Simulation summary

compound	space group	case	functional	ΔHf [eV/atom]	observed
orthorhombic SrNi3Cu2Si3	Cmcm, No. 63	-	r2SCAN	-0.44	-
orthorhombic Na2CoH5	Fmm2, No. 42	-	r2SCAN	-0.06	-
tetragonal CsMn4P3	P4/mmm, No. 123	-	r2SCAN	-0.66	-
orthorhombic MoPtSi	Pnma, No. 62	-	r2SCAN	-0.50	-
orthorhombic Ca2AuZnGe2	Pmc21, No. 26	-	PBE	-0.60	-
cubic YOF	F-43m, No. 216	-	r2SCAN	-4.16	YOF (R-3m): formation enthalpy -1235 kJ/mol (powder, 298 K, oxide melt drop solution calorimetry)
monoclinic MnCrO4	P2/c, No. 13	-	r2SCAN+U	-1.86	-
monoclinic RbOH·3H2O	Pm, No. 6	-	r2SCAN	-1.16	-
cubic Nb3Fe	Pm-3n, No. 223	-	PBE	-0.03	-
rhombohedral RbNa2ScF6	R3c, No. 161	-	r2SCAN	-3.51	-
rhombohedral Na2SiB3	R-3m, No. 166	-	r2SCAN	-0.09	-
monoclinic K2Tl3I7	P2/m, No. 10	-	r2SCAN+rVV10	-0.91	-
monoclinic Th(AsO4)Cl	C2/c, No. 15	-	r2SCAN	-2.46	-
tetragonal LuNi2B2	I4/mmm, No. 139	-	r2SCAN	-0.55	-
monoclinic Mn2VO4	C2/c, No. 15	-	r2SCAN+U	-2.23	-
NaBeP	P4/nmm	-	r2SCAN	-0.56	-
V(P2)(SO4)	P4/n	-	r2SCAN+U	-1.11	-
tetragonal OsIn3	P42/mnm, No. 136	-	PBE	0.04	-
CaNi3Mn4O12	R3	-	r2SCAN	-1.93	-
trigonal AlSiTe3	P-31m, No. 162	-	r2SCAN+rVV10	-0.32	-
cubic PtH	F-43m, No. 216	-	r2SCAN	0.13	-
trigonal K4Mo3Re6O27	P3m1, No. 156	-	r2SCAN	-1.96	-
Zr6Fe13Sb	I4/mcm	-	r2SCAN	-0.11	-
tetragonal Fe2WO6	P42/mnm, No. 136	-	r2SCAN	-1.94	-
CuFeF6	Pn-3	-	r2SCAN+U	-2.16	-
Ba2OsH6	Fm-3m	-	r2SCAN	-0.65	-
CaI2	P-3m1	-	r2SCAN+rVV10	-1.85	formation enthalpy -535 kJ/mol (298 K)
trigonal CdSi4P4Cl2	P312, No. 149	-	r2SCAN+rVV10	-0.50	-
tetragonal GeP	P4/mmm, No. 123	-	r2SCAN+D4	0.10	GeP (C2/m): formation enthalpy -21 kJ/mol (298.15 K)
LiPt3O4	Pm-3n	-	r2SCAN	-0.90	-
LaAgTi2O6	R32	-	HSE06	-2.83	-
TbCoGa	Pnma	no spin	PBE	-0.48	-